DFT results

Experiment gives Rb2WBr6 (Fm-3m) a = 10.489 Å (diffraction). When Rb2WBr6 (Fm-3m) is calculated with PBE, the lattice parameter a is 10.73 Å, the calculated density is 4.486 g/cm^3 and the avg. NN distance r_NN is 2.823 Å.

When Pt6GeSi2 (P-6) (+2% uniaxial strain along [0001]) is calculated with r2SCAN, the lattice parameter a is 6.489 Å, the c is 3.689 Å, the calculated density is 16.04 g/cm^3, the avg. NN distance r_NN is 2.441 Å, the minimum distance from Ge to its nearest neighbors is 2.407 Å and the first-shell Ge bond distance (max.) is 2.407 Å.

When Hf2Zr (P-3m1, #164) (1 GPa) is calculated with PBE, the lattice parameter a is 3.203 Å, the c is 15.26 Å, the calculated density is 10.98 g/cm^3, the avg. NN distance r_NN is 3.132 Å and the avg. NN distance at the Zr site (12 neighbors) is 3.186 Å.

We ran PBE on Co3Ni2Pd5 (P3m1, #156) (uniaxial strain ε = +3% along [11-20]) and found that its lattice parameter a is 2.681 Å, its c is 21.21 Å, its calculated density is 10.18 g/cm^3, its avg. NN distance r_NN is 2.550 Å, its minimum distance from Pd to its nearest neighbors is 2.597 Å and its first-shell Pd bond distance (max.) is 2.863 Å.